{"formula": "Bi2Sb2C3H6Te5Cl2", "sg": "P1", "xc": "HSE06 with spin-orbit coupling", "energy gap Eg from the HSE06 hybrid functional with spin–orbit interaction [eV]": 0.32, "VB-edge spin splitting Δv from HSE06 [meV]": 139, "linear-in-k spin-splitting parameter of the valence band edge from HSE06 [eV Å]": 1.56, "relative weight of the Rashba component in the HSE06 valence-band-edge spin texture [%]": 99, "single-axis spin fraction at the valence band edge in HSE06 [%]": 58, "overall uniaxial spin fraction at the valence band maximum in HSE06 [%]": 56}
{"formula": "YBiO3", "sg": "R3c, no. 161", "xc": "HSE06 with spin-orbit coupling", "energy gap Eg from the HSE06 hybrid functional with spin–orbit interaction [eV]": 3.96, "VB-edge spin splitting Δv from HSE06 [meV]": 0.000, "spin splitting at the bottom of the conduction band with the HSE06 hybrid functional [meV]": 308, "HSE06 k-linear spin-splitting coefficient at the CBM [eV Å]": 1.21, "relative weight of the Rashba component in the HSE06 conduction-band-edge spin texture [%]": 65, "single-axis share of the spin texture at the conduction band minimum in HSE06 [%]": 98, "lab value": "YBiO3 (defective fluorite-type cubic, Fm-3m): smallest direct gap = 3.6 eV (film, spectroscopic ellipsometry and optical transmission)"}